First-principles data

We ran GFN1-xTB (tight binding) on Rh [No. 225] (under biaxial strain of -1% in the (110) plane) and found that its cell volume per atom is 14.1 Å³ per atom. Experimentally, unstrained Rh (Fm-3m) has a volume of 13.75 Å³/atom (diffraction).

When Hf2Zr6ON [No. 123] (P4/mmm configuration, 33% heteroatomic pairs) is calculated with DFT-r2SCAN, the cell volume per atom is 18.7 Å³ per atom.

We ran r²SCAN+D3(BJ)-ATM on α-Na2UO4 and found that its cell volume per atom is 13.6 Å³ per atom. Experiment gives Na2UO4 (Pccn) a volume of 14.49 Å³/atom (diffraction).

When GeC [No. 160] is calculated with DFT-PBEsol, the cell volume per atom is 11.9 Å³ per atom.

We ran DFT-PBEsol on ordered PbSe0.25S0.75 [No. 65] and found that its cell volume per atom is 26.4 Å³ per atom.

We ran SevenNet-l3i5 (machine-learned potential) on BaSc2B2O7 [No. 63] and found that its cell volume per atom is 14.0 Å³ per atom.

When YNiAl4Ge2 [R-3m] is calculated with PET-OMat-S (machine-learned potential), the cell volume per atom is 18.8 Å³ per atom.

We ran DFT-PBEsol on Sc2IrAgAl4 [No. 38] and found that its cell volume per atom is 17.3 Å³ per atom.

When Nb8Ru [No. 139] ([100] axis strained uniaxially by -0.5%) is calculated with DFT-r2SCAN, the cell volume per atom is 17.3 Å³ per atom.

We ran DFT-PBEsol on CsTlIn2ICl3 [No. 1] (P1 configuration, 45% heteroatomic pairs) and found that its cell volume per atom is 34.3 Å³ per atom.

We ran SCAN on Hf3Pt2NiSi3 [No. 156] and found that its cell volume per atom is 17.3 Å³ per atom.

We ran DFT-PBEsol on Rb2GeClBr5 [No. 107] (under biaxial strain of +2.4% in the (001) plane) and found that its cell volume per atom is 31.5 Å³ per atom.

We ran DFT-PBEsol on ordered HfIrCoGa0.5Al0.5 [No. 115] (under biaxial strain of -2.4% in the (001) plane) and found that its cell volume per atom is 14.5 Å³ per atom.

We ran DFT-PBEsol on ordered Mg0.75Zn0.25Se0.25S0.5Te0.25 [No. 42] and found that its cell volume per atom is 24.8 Å³ per atom.

We ran MS0 on UAsTe [P4/nmm] (+1.5% biaxial strain in the (001) plane) and found that its cell volume per atom is 25.2 Å³ per atom. Measurements on unstrained UAsTe (P4/nmm) find a volume of 25.36 Å³/atom (diffraction).

When Hf2Rh2GaAl [P-6m2] is calculated with optPBE-vdW, the cell volume per atom is 16.7 Å³ per atom.